Computed values

formula; space group; system; measured; functional; remark; result
alpha-Ga2O3; R-3c; +2.4% biaxial strain in the (0001) plane; "Ga2O3 (R-3c): refractive index 2.01 (film, 269 nm, at 633 nm, spectroscopic ellipsometry); unstrained Ga2O3 (α, corundum, R-3c): electronic permittivity 3.69"; r2SCAN meta-GGA; -; "lowest optical phonon at the zone centre (negative if imaginary) 149.8 cm⁻¹; mean electronic relative permittivity 4.143; long-wavelength refractive index (mean over directions) 2.035; birefringence (extraordinary less ordinary index) -0.059"
AgCuAl₂; Pmm2; uniaxially strained by +3% along [001]; -; r2SCAN meta-GGA; -; volume 15.0 Å³/atom
ZrWC₂; Pmm2; -; -; PET-MAD-S 1.6 (machine-learned potential); without LO-TO splitting; top optical phonon 641 cm-1
Al₃PAs₂; Imm2; -; -; DFT (PBEsol); doubtful; mean electron mass 0.31 m_e
alpha-MnTe; P63/mmc; -4.5% uniaxial strain along [0001]; -; DFT (PBE); doubtful; density of states within about 0.2 eV of the Fermi level 0.243 states/eV per atom
Au₄PbSnP₄; Amm2; pressurized to 1 GPa; -; DFT (PBE); -; density of states at the Fermi level 0.345 states/eV per atom
MnCu₇Bi₄; Amm2; -; -; DFT (PBEsol); doubtful: it includes the strain energy of another functional's geometry; energy of formation 0.14 eV/atom
YMn6Sn4Ge2; P6/mmm; -; -; DFT (PBE); -; volume 16.5 Å³/atom
Sc2O3; Pbcn; -; Sc2O3 (Ia-3): volume 11.80 Å³/atom (diffraction); PET-MAD-S 1.6+D3(BJ) (machine-learned potential); -; volume 11.2 Å³/atom
MoSTe; R3m; biaxially strained by +3% in the (0001) plane, cell otherwise fixed; -; PBE+D3(BJ); -; "mean distance to the nearest neighbour 2.539 Å; shortest distance from Mo to its first shell of neighbours 2.446 Å; longest distance from Mo to its first shell of neighbours 2.724 Å"
CSiO₄; P-3m1; -; -; HSE06@PBE; -; theoretical smallest direct gap 3.724 eV
B1 barium sulphide; -; (001) biaxial strain, ε = +1%; -; r2SCAN meta-GGA; -; hole mass (harmonic mean over directions) 0.608 m_e
Li₂FeO₃; Cmc2₁; biaxially strained by +2% in the (100) plane, cell otherwise fixed; -; DFT (PBEsol); doubtful; mean electron mass 4.18 m_e
ordered Sn₀.₅Ge₀.₅O₂; Pmn2₁; (001) biaxial strain, ε = -2.4%; -; DFT (PBE); -; "lattice constant a 3.019 Å; lattice constant b 9.115 Å; lattice constant c 4.769 Å; density 6.462 g/cm³; mean distance to the nearest neighbour 1.957 Å; shortest distance from Sn to its first shell of neighbours 2.026 Å"
Ba2LaLi3O7; Pmmm; -; -; DFT (PBEsol); -; volume 13.5 Å³/atom
lanthanum yttriate; C2/m; -; -; HSE06@PBE; -; theoretical band gap 5.83 eV